At the GFN1-xTB (tight binding) level, SiGe11 [C222] shows a volume of 24.2 Å³/atom.
At the HSE level, LaLi5 [No. 216] shows a volume of 23.3 Å³/atom.
At the GFN1-xTB (tight binding) level, GaB3N3As [No. 156] shows a volume of 9.4 Å³/atom.
According to GGA-PBEsol, Ga2O3 [Pnma] has a volume of 11.8 Å³/atom. Experimentally, Ga2O3 (C2/m) has a volume of 10.44 Å³/atom (273 K, diffraction).
According to MACE-MPA-0 (machine-learned potential), Zr4MoGa [No. 124] has a volume of 20.8 Å³/atom.
At the GGA-PBEsol level, Al2TaC2 [Imm2] shows a volume of 11.7 Å³/atom.
At the r²SCAN+D3(BJ) level, C2N2S3 [No. 62] (P = 2 GPa) shows a volume of 16.8 Å³/atom. Measurements on C2N2S3 (Pnma) at ambient pressure find a volume of 19.37 Å³/atom (diffraction).
According to r²SCAN+D3(BJ), C12H10Cl2ZnN2O4 [No. 2] has a volume of 10.3 Å³/atom.
According to SevenNet-0 (machine-learned potential), Y5Ti3N8 [I4/mmm] (C2/m order with 58% unlike pairs) has a volume of 12.8 Å³/atom.
According to PET-OMAD-S (machine-learned potential), Ti6GaSi [No. 187] has a volume of 15.4 Å³/atom.
At the optB88-vdW level, KRb2Ag3BiSb [No. 160] shows a volume of 32.8 Å³/atom.
According to GGA-PBEsol, Ge2SnSiO8 [No. 47] ([001] axis strained uniaxially by -1%) has a volume of 9.7 Å³/atom.
At the GGA-PBEsol level, WRh2 [No. 139] shows a volume of 14.2 Å³/atom.
At the GGA-PBEsol level, Cs2LiSbCl6 [No. 225] shows a volume of 28.1 Å³/atom.
At the r²SCAN+D4 level, PICl6 [P-421m] (at 8 GPa) shows a volume of 22.6 Å³/atom.
At the r²SCAN level, YPd5Al2 [No. 139] (P = 20 GPa) shows a volume of 14.2 Å³/atom.
According to GGA-PBEsol, Ti3TaAl2N2 [No. 164] ([11-20] axis strained uniaxially by -1%) has a volume of 13.0 Å³/atom.
At the GGA-PBEsol level, InBiS2 [No. 12] shows a volume of 25.2 Å³/atom.
According to GGA-PBEsol, LaAlTa2O8 [No. 82] has a volume of 11.4 Å³/atom.
At the r²SCAN level, Au4B [No. 166] (-0.8% (0001) biaxial strain) shows a volume of 16.2 Å³/atom.
At the MACE-MPA-0 (machine-learned potential) level, TiMnGaC [No. 187] shows a volume of 12.2 Å³/atom.
According to PET-OMat-S (machine-learned potential), Ca5Mn5O13 [No. 83] (remark: not the ground state) has a volume of 11.9 Å³/atom.
At the r²SCAN level, BaLa2O4 [No. 63] ([100] axis strained uniaxially by +0.75%) shows a volume of 18.4 Å³/atom.
According to r²SCAN, ordered Al0.625Ga0.375N [No. 21] has a volume of 8.7 Å³/atom.
At the GGA-PBEsol level, WSi [No. 198] shows a volume of 14.3 Å³/atom.
At the r²SCAN+D3(BJ) level, ordered Sc2Se1.5Te1.5 [No. 166] (+0.75% (0001) biaxial strain) shows a volume of 27.1 Å³/atom.
At the Stillinger-Weber (force field) level, Hg2ZnSTe2 [No. 119] shows a volume of 28.8 Å³/atom.
At the HSE level, CoMn2NbO6 [P1] shows a volume of 11.1 Å³/atom.
According to SevenNet-l3i5 (machine-learned potential), ordered Si0.5Ge0.5S2 [No. 82] (-1% (100) biaxial strain) has a volume of 24.0 Å³/atom.
At the GGA-PBEsol level, TaW3 [No. 71] shows a volume of 16.1 Å³/atom.
According to HSE, TiAl2 [Cmmm] (+0.75% biaxial strain in the (100) plane) has a volume of 15.8 Å³/atom. In experiments on unstrained TiAl2 (Cmmm), the volume is 16.09 Å³/atom (diffraction).
According to PET-OMat-S (machine-learned potential), MnPd2Al [P4/mmm] (remark: not the ground state) has a volume of 14.8 Å³/atom.